| compound | symmetry | system | method | remark | result | observed |
|---|---|---|---|---|---|---|
| LaBi$_2$CuSe$_5$ | P3m1 | - | r²SCAN+D4 | doubtful: so small a gap may close between the k-points | theoretical E$_g$ 0.07 eV | - |
| B1 RbCl | - | - | PBEsol | - | atomic volume 35.0 Å3/atom | volume = 35.60 Å³/atom (diffraction) |
| YBe$_2$N$_2$Cl | P-6m2 | at the lattice parameters of Be$_2$ScN$_2$Cl | PBEsol | - | m$_e$* 0.95 m_0 | - |
| ordered Sn$_{0.2}$Si$_{0.8}$C | P3m1 | +3% uniaxial deformation along [11-20] | PBE+D3(BJ) | - | theoretical E$_g$ 0.94 eV | - |
| Mo$_2$WTaSi$_8$ | Pmmm | (100) in-plane biaxial strain of +1.5% | PET-OMat-S (machine-learned potential) | - | atomic volume 14.2 Å3/atom | - |
| Hf6ZrN7 | C2/m | +0.8% biaxial strain in the (001) plane | r²SCAN | - | atomic volume 11.7 Å3/atom | - |
| Cu$_4$Ag$_2$Ni | I4mm | under 16 GPa pressure | vdW-DF-cx | - | atomic volume 11.9 Å3/atom | - |
| ordered Ga$_{0.75}$Al$_{0.25}$N | P-43m | - | PBEsol | - | theoretical E$_g$ 2.32 eV | Ga0.75Al0.25N (alloy, amorphous): optical gap = 4.1 eV (film, from transmission cutoff near 300 nm, UV-visible transmission) |